LiBa4MnWTeO12 (space group R3m); r2SCAN+U; calculated VBM–CBM gap: 1.12 eV
RuNF₂ (space group C2/m); r2SCAN+rVV10; calculated VBM–CBM gap: 0.73 eV
SiNI (space group Pca2₁); DFT-HSE06; calculated VBM–CBM gap: 3.50 eV
MgB₈H₆ (space group C2/m); DFT-HSE06; calculated VBM–CBM gap: 3.50 eV
GeSbAsSe₅ (space group P1̄); r2SCAN+rVV10; calculated VBM–CBM gap: 1.35 eV
Mn₃CoIr₂₄ (space group R3̄m); DFT-r2SCAN; calculated VBM–CBM gap: 0.00 eV
NaSrGeNbO6 (space group R3); DFT-HSE06; calculated VBM–CBM gap: 4.66 eV
Zn₇Be₅Si₆O₂₄ (space group P1); DFT-HSE06; calculated VBM–CBM gap: 5.65 eV
BaSc₂Se₄ (space group P2/m); DFT-r2SCAN; calculated VBM–CBM gap: 1.08 eV
Cs₅K₁₉Te₁₂ (space group P6̄2m); HSEsol; calculated VBM–CBM gap: 2.58 eV
LaBiRuO₅ (space group P1̄); r2SCAN+rVV10; calculated VBM–CBM gap: 0.65 eV
AgZn₃ScSe₅ (space group P3m1); r2SCAN+rVV10; calculated VBM–CBM gap: 1.21 eV
GdBiO₃ (space group P31m); DFT-HSE06; calculated VBM–CBM gap: 4.04 eV [measured: GdBiO3 (fluorite-type cubic, Fm-3m): band gap = 2.25 eV (powder, UV-Vis diffuse reflectance)]
Y₄TiF₁₆ (space group P2₁); DFT-HSE06; calculated VBM–CBM gap: 6.85 eV
BaSr₆Ga₄HfTa₄O₂₄ (space group R3); DFT-r2SCAN; calculated VBM–CBM gap: 3.47 eV
Li2CuVO4 (space group Pna21); r2SCANh; calculated VBM–CBM gap: 2.33 eV
RbCd₂MnO₄(OH)₄ (space group P1̄); DFT-HSE06; calculated VBM–CBM gap: 1.51 eV
NiMn₂O₆ (space group P3̄1m); r2SCAN+U+rVV10; calculated VBM–CBM gap: 1.48 eV
Nb₃As₄ (space group Cm); r2SCAN+rVV10; calculated VBM–CBM gap: 0.00 eV
Ni₁₈AlO₃₈ (space group P3̄); DFT-r2SCAN; calculated VBM–CBM gap: 0.00 eV
FeNi (space group Fd3̄m); DFT-PBEsol; calculated VBM–CBM gap: 0.00 eV
Mn4Rh4C (space group I4/mmm); DFT-r2SCAN; calculated VBM–CBM gap: 0.00 eV
KMgAs (space group P4/nmm); r2SCAN+rVV10; calculated VBM–CBM gap: 1.82 eV
Ni₄Mn₃Fe₂Si₃O₁₆ (space group R3m); DFT-HSE06; calculated VBM–CBM gap: 1.82 eV